Calculated properties

Sn4Zn2Au in R-3m, no. 166
functional: r²SCAN
cell volume per atom: 23.5 A^3/atom

SrMn3B4O12 in C2, no. 5
functional: r²SCAN+U
cell volume per atom: 10.0 A^3/atom

botallackite (copper oxychloride)
functional: r²SCAN+rVV10
cell volume per atom: 10.7 A^3/atom
experiment: volume 10.92 Å³/atom (diffraction)

DyTlS2 in R-3m, no. 166
functional: r²SCAN+rVV10
cell volume per atom: 25.6 A^3/atom

C13H9NO5 in P-1, no. 2
functional: r²SCAN+rVV10
cell volume per atom: 9.7 A^3/atom

Mn4MgO8 in Imm2, no. 44
functional: r²SCAN+U
cell volume per atom: 11.0 A^3/atom

SrGeAs2 in I-42d
functional: r²SCAN+rVV10
cell volume per atom: 26.3 A^3/atom

Cs2RbTl3Br6 in C2/m
functional: r²SCAN+rVV10
cell volume per atom: 40.1 A^3/atom